* SrSiN2 (P21/c): PBEsol ΔSCF, scaled to measurement energy of the first 4f→5d absorption band of Ce³⁺ 3.16 eV, 5d-to-4f radiative transition energy of trivalent cerium 2.59 eV
* La3Si6N11 (P4bm), site: La1: r2SCAN+U ΔSCF, scaled to measurement energy of the first 4f→5d absorption band of Ce³⁺ 2.75 eV, 5d-to-4f radiative transition energy of trivalent cerium 2.41 eV